Computed values

Sr2InF7 [P21/c] by r2SCAN => calculated E_g (direct) 6.04 eV
SrAg [Pnma] by r2SCAN+rVV10 => density 5.25 g/cm^3, energy relative to competing phases -32 meV/atom, cohesion energy 2.82 eV per atom, density of states at the Fermi level 0.52 per eV per atom [experiment: SrAg (orthorhombic, Pnma): density 5.13 g/cm³ (X-ray diffraction)]
Li2WO3(TeO3) [P21/c] by r2SCAN+rVV10 => mean atomic volume 11.9 Å^3/atom [experiment: volume 12.21 Å³/atom (293 K, diffraction)]
IrSn2 [Fm-3m] by r2SCAN => mean atomic volume 21.5 Å^3/atom [experiment: volume 21.22 Å³/atom (diffraction)]
NaTl3Se4 [P4/mcc] by r2SCAN => mean atomic volume 27.9 Å^3/atom
TlAg15Ga16Se24S8 [P1], (121) surface by r2SCAN (remark: perhaps lowered by a distortion) => surface energy per unit area 0.46 J m-2
BaSr2Br6 [P-31m] by HSE06 => calculated E_g (direct) 5.72 eV
Sr2AlO3Br [P21/c] by r2SCAN => magnetic moment per atom 0.00 μ_B/atom
BiAsS3 [Pnma] by r2SCAN+rVV10 => magnetic moment per atom 0.00 μ_B/atom
ordered Mg0.5Cd0.25Zn0.25O [I-42m], point defect V(O)^{×} by r2SCAN => net moment change per monovacancy (ΔM_vac) 0.00 μB
V3CAs [Cmcm] by r2SCAN => mean atomic volume 12.0 Å^3/atom [experiment: volume 12.21 Å³/atom (diffraction)]
LiTi4N5 [I4/m], (310) surface by r2SCAN => E_vac − E_F 3.17 eV